{"formula": "BeTl2SiTe4", "case": "(100) film, about 8 Å thick (on the ordered crystal's own axes), with Se for the outermost Te", "xc": "DFT-HSE06", "ionization energy [eV]": 6.16}
{"formula": "Pb₆S₂SeTe₃", "sg": "C2/m", "case": "(010) facet, 13.2 Å thin film", "xc": "DFT-HSE06", "ionization energy [eV]": 4.99}
{"formula": "K₂AgCoH₆", "sg": "P3̄m1", "case": "(112̄0) facet, 11.2 Å thin film", "xc": "DFT-PBEsol", "ionization energy [eV]": 3.44}
{"formula": "Cu2ZnO3", "sg": "Pmmn", "case": "(100) surface, 7.8 Å film", "xc": "DFT-r2SCAN", "ionization energy [eV]": 4.78}
{"formula": "monoclinic NaSbS2", "sg": "C2/c", "case": "(001) surface, 14.2 Å film", "xc": "DFT-PBEsol", "ionization energy [eV]": 4.57}
{"formula": "Cs₂NaTiCl₆", "case": "(110) slab, approx. thickness 11 Å, I instead of the outermost Cl", "xc": "DFT-r2SCAN", "ionization energy [eV]": 4.85}
{"formula": "PbSe", "sg": "P63/mmc", "case": "(11-20) surface, 8.4 Å film", "xc": "DFT-r2SCAN", "ionization energy [eV]": 4.67}
{"formula": "Cs₂CaClI₃", "sg": "Immm", "case": "(010) facet, 9.1 Å thin film", "xc": "HSEsol", "ionization energy [eV]": 5.99}
{"formula": "Bi₃InTe₆", "sg": "Cmc2₁", "case": "(010) facet, 7.6 Å thin film", "xc": "DFT-HSE06", "ionization energy [eV]": 5.53}
{"formula": "La2OSe2", "sg": "Cmc21", "case": "(110) surface, 12.0 Å film", "xc": "DFT-PBEsol", "ionization energy [eV]": 4.95}
{"formula": "BaCuBSe3", "sg": "C2/m", "case": "(001) surface, 21.2 Å film", "xc": "SCAN+rVV10", "ionization energy [eV]": 4.49}
{"formula": "TiO₂", "sg": "Pnma", "case": "(001) facet, 9.0 Å thin film", "experiment": "TiO2 (P42/mnm): ionisation energy 7.57 eV (single crystal, (001) face, UPS work function plus XPS valence-band edge)", "xc": "DFT-PBEsol", "ionization energy [eV]": 6.66}
{"formula": "MgCdS2", "sg": "Pmmn", "case": "(010) surface, 13.2 Å film", "xc": "MS2", "ionization energy [eV]": 5.46}
{"formula": "BeZnS₂", "sg": "I4̄2d", "case": "(110) facet, 3.6 Å thin film", "xc": "DFT-r2SCAN", "ionization energy [eV]": 6.83}
{"formula": "Al6PAs5", "sg": "C2", "case": "(100) surface, 6.0 Å film", "xc": "HISS", "ionization energy [eV]": 6.19}
{"formula": "ZrSeTe", "case": "nanosheet", "xc": "MS-PBEl", "remark": "doubtful", "ionization energy [eV]": 4.81}